Task: estimate the r2SCAN meta-GGA result for LiMnS2 (I41/amd).
Answer: E$_{f}$ -1.15 eV/atom

Q: What does DFT (PBE) give for Rh2VGa (Fm-3m)?
A: The E$_{f}$ is -0.48 eV/atom.

Task: estimate the r2SCAN+D4 result for molybdenum tribromide (Pmmn).
Answer: average volume per atom 29.5 Å³/atom
Experimentally, it has a volume of 28.53 Å³/atom (diffraction).

Task: estimate the DFT (PBE) result for Ce$_{2}$In$_{8}$Rh (P4/mmm).
Answer: net magnetic moment μ 0.17 μB/atom

Task: estimate the HSEsol result for Ca2MgSe3 (I4/mmm).
Answer: net magnetic moment μ 0.00 μB/atom

Q: What does r2SCAN+U+rVV10 give for TlCoCl3 (Pm-3m)?
A: The E$_{f}$ is -1.09 eV/atom.

Q: What does r2SCAN meta-GGA give for AlCo$_{2}$Sc (Fm-3m)?
A: The average volume per atom is 13.0 Å³/atom.

Task: estimate the DFT (PBE) result for Ca2MnSbO6 (P21/c).
Answer: largest atom-resolved magnetic moment 3.09 Bohr magnetons, saturation magnetic polarisation J$_{s}$ 0.00 T, spin polarization ratio at the Fermi energy (absolute value) 0.0 % and lowest energy among non-FM spin configurations, referenced to FM -14 meV per magnetic atom

Task: estimate the r2SCAN meta-GGA result for CuGdI$_{5}$Li (Cc).
Answer: D$_{calc}$ 4.83 g/cc, energy above the convex hull of competing phases 35 meV atom⁻¹ and cohesive energy of the solid 3.15 eV/atom

Q: What does a fit to the RPA's screening (on r2SCAN's bands) give for Br$_{4}$H$_{8}$N$_{2}$ (I4/mmm)?
A: The inverse screening length μ is 1.05 Å⁻¹.

Task: estimate the r2SCANh result for SrCaCdP2 (P3m1).
Answer: calculated VBM–CBM gap 1.70 eV

Q: What does DFT (PBEsol) give for FNa$_{3}$O$_{8}$S$_{2}$Sr (Fmm2)?
A: The net magnetic moment μ is 0.00 μB/atom.

Q: What does HSE06 hybrid DFT give for Br$_{5}$Cs$_{2}$ISn$_{2}$ (P4/mbm)?
A: The calculated VBM–CBM gap is 0.93 eV.
In the lab, Br5Cs2ISn2 (alloy, Pm-3m) shows a band gap of 1.71 eV (diffuse reflectance).

Task: estimate the r2SCAN+U result for CuF$_{5}$Ni (C2/c).
Answer: largest atom-resolved magnetic moment 1.68 Bohr magnetons, saturation magnetic polarisation J$_{s}$ 0.00 T and lowest energy among non-FM spin configurations, referenced to FM -3 meV per magnetic atom

Task: estimate the r2SCAN+U result for Mn2F5 (Imma).
Answer: net magnetic moment μ 0.00 μB/atom

Task: estimate the r2SCAN+U result for MnV3O5 (P-1).
Answer: calculated VBM–CBM gap 0.86 eV